First-principles data

Task: estimate the DFT (PBEsol) result for Li2Pt2B [P4/mbm, #127].
Answer: volume 13.4 Å³/atom

Q: What does r2SCAN+rVV10 give for KTi3O5N [Cmcm, #63]?
A: The volume is 13.3 Å³/atom.

Q: What does r2SCAN meta-GGA give for BaIr2AsP [P31, #144]?
A: The volume is 20.6 Å³/atom.

Task: estimate the r2SCAN meta-GGA result for V2C [P-3m1, #164].
Answer: volume 10.8 Å³/atom
Experiment gives V2C (Pbcn) a volume of 10.99 Å³/atom (diffraction).

Task: estimate the DFT (PBEsol) result for SrCd4Al [Cmmm, #65].
Answer: volume 23.3 Å³/atom

Task: estimate the r2SCAN meta-GGA result for MgGeAs [Cmcm, #63].
Answer: volume 22.7 Å³/atom

Q: What does r2SCAN meta-GGA give for PdAs [Fm-3m]?
A: The volume is 17.5 Å³/atom.

Q: What does DFT-LDA give for Ti2VAu [P42/mmc]?
A: The volume is 14.8 Å³/atom.

Task: estimate the r2SCAN meta-GGA result for Ca2ScAsO6 [R-3, #148].
Answer: volume 11.2 Å³/atom

Q: What does r2SCAN meta-GGA give for LiHfF5 [C2/c, #15]?
A: The volume is 14.8 Å³/atom.

Task: estimate the r2SCAN meta-GGA result for Li2MgH4 [I4/mmm].
Answer: volume 9.5 Å³/atom

Q: What does r2SCAN meta-GGA give for CuZn2Ga [Pnma, #62]?
A: The volume is 13.9 Å³/atom.

Task: estimate the DFT (PBE) result for Mg2Zr2S5 [P-3m1, #164].
Answer: volume 20.4 Å³/atom

Q: What does r2SCAN meta-GGA give for HgTh2N2 [I4/mmm, #139]?
A: The volume is 21.7 Å³/atom.

Task: estimate the r2SCAN meta-GGA result for CaZnNBr [Cmcm].
Answer: volume 21.8 Å³/atom

Task: estimate the r2SCAN+D4 result for Au2XeSe [P4/nmm, #129].
Answer: volume 37.0 Å³/atom

Q: What does r2SCAN meta-GGA give for KNi2S3 [P-3m1, #164]?
A: The volume is 20.5 Å³/atom.

Task: estimate the r2SCAN+rVV10 result for BaMgSnBi [I4/mmm].
Answer: volume 33.4 Å³/atom

Task: estimate the r2SCAN meta-GGA result for Sc2ON [Fd-3m, #227].
Answer: volume 11.2 Å³/atom

Task: estimate the rev-vdW-DF2 result for AcSbTe [I4/mmm].
Answer: volume 33.6 Å³/atom

Task: estimate the r2SCAN meta-GGA result for PClF2 [P21/m, #11].
Answer: volume 22.0 Å³/atom

Task: estimate the r2SCAN+rVV10 result for RbK2Au3As2 [R-3m, #166].
Answer: volume 27.3 Å³/atom

Q: What does r2SCAN+rVV10 give for Ac2Ir2I [P63/mmc, #194]?
A: The volume is 30.8 Å³/atom.

Task: estimate the r2SCAN meta-GGA result for Zr4OsCu [I422, #97].
Answer: volume 19.6 Å³/atom

Task: estimate the r2SCAN+rVV10 result for CsPb2Cl4F [I4/mcm, #140].
Answer: volume 27.9 Å³/atom

Task: estimate the r2SCAN meta-GGA result for Ca3AlN [Pm-3m].
Answer: volume 23.4 Å³/atom

Q: What does r2SCAN meta-GGA give for BaNiSi3 [I4mm, #107]?
A: The volume is 18.5 Å³/atom.

Task: estimate the r2SCAN meta-GGA result for K2WO4 [C2/m].
Answer: volume 18.3 Å³/atom
In the lab, it shows a volume of 18.36 Å³/atom (diffraction).

Q: What does r2SCAN+rVV10 give for inverse perovskite Sc3AlN?
A: The volume is 17.0 Å³/atom.

Task: estimate the r2SCAN meta-GGA result for TaVAl6 [P4/mmm, #123].
Answer: volume 15.1 Å³/atom

Q: What does r2SCAN+rVV10 give for CsRhAs [P4/nmm]?
A: The volume is 33.1 Å³/atom.

Q: What does r2SCAN+rVV10 give for AtCl4 [I41/amd]?
A: The volume is 30.3 Å³/atom.